Computed values

PET-OMat-S+D3(BJ) (machine-learned potential) predicts that triclinic AlAuBrI₃ (No. 1) (remark: without LO-TO splitting) has a highest Γ-point phonon frequency of 389 cm⁻¹.
r²SCAN gives monoclinic ScOF (P21/c) a lattice parameter a of 5.184 Å, a unit cell dimension b of 5.159 Å, a cell length c of 5.252 Å, a density ρ of 3.837 g cm⁻³, a mean NN distance of 2.094 Å and a cell angle beta (conventional cell) of 99.81 deg. Experimentally, ScOF (P21/c) has a = 5.167, b = 5.147, c = 5.248 Å (experimental cell quoted from Mater. Res. Bull. 14, on the paper's own axes).
r²SCAN predicts that monoclinic GdI₃O₉ (No. 14) has a compression modulus of 28 GPa.
DFT-LDA predicts that AlGaTe2 (Cm) has a hole conductivity effective mass (directional harmonic mean) of 0.266 mₑ.
GGA-PBEsol predicts that YIn3N4 (Pm-3m) has a ν (Hill average) of 0.245, a polycrystalline P-wave velocity of 6.314 km/s, an isotropic aggregate VS of 3.667 km/s and a Debye temperature from elastic constants of 514.7 K.
EAM (force field) gives orthorhombic PtPd₇Mo (No. 44) an average volume per atom of 15.0 Å³/atom.
DFT-LDA predicts that hexagonal HfCsBr₃ (No. 194) (lattice fixed to that of CsHfI₃) has an average DOS within approximately ±0.2 eV of the Fermi level of 0.645 states/eV per atom.
GGA-PBEsol predicts that tetragonal RuSrBa₂S₆ (No. 87) (P = 3 GPa) has a volume strain εV of -4.314 %.
r²SCAN predicts that tetragonal NbTiSb (No. 107) has an average DOS within approximately ±0.2 eV of the Fermi level of 0.557 states/eV per atom, a Fermi velocity averaged over the Fermi surface of 3.912 10⁵ m/s, a G_Hill of 82.30 GPa, an aggregate Young's modulus Y (VRH) of 207.8 GPa, a c11 of 226.1 GPa and a c12 of 102.7 GPa.
HSE gives chalcopyrite copper indium diselenide (No. 122) (shear strain of +3.6% between the [001] and [100] directions) a calculated direct gap Eg,dir of 0.701 eV. Measurements on unstrained CuInSe2 (chalcopyrite, I-42d) find a band gap of 1.01 eV (300 K).
PBEsol+D3(BJ) predicts that monoclinic C₁₄H₈S₂ (No. 14) (remark: doubtful) has an electron effective mass m* of 2.38 mₑ.
GGA-PBEsol gives Ni2CuSn (Pmmn) an average volume per atom of 12.8 Å³/atom. When Ni2CuSn (Fm-3m) is measured, the volume is 13.05 Å³/atom (diffraction).
r²SCAN predicts that trigonal Ga₅Sb₃N₇As (No. 156) (lattice fixed to that of Ga₅Al₃N₇As) has an average DOS within approximately ±0.4 eV of the Fermi level of 0.147 states/eV per atom.
r²SCAN predicts that perovskite manganese titanate (remark: not the ground state) has a magnetic moment of 1.00 Bohr magnetons per atom.
MACE-MPA-0+D3(BJ) (machine-learned potential) gives orthorhombic Sc₃LaS₆ (No. 44) a formation enthalpy of -2.00 eV/atom.
r²SCAN gives SrO2 (Pnma) (+0.5% biaxial strain in the (010) plane) (remark: doubtful: the k-points may have missed a band edge, or a crossing of bands) an electron effective mass m* of 1.07 mₑ.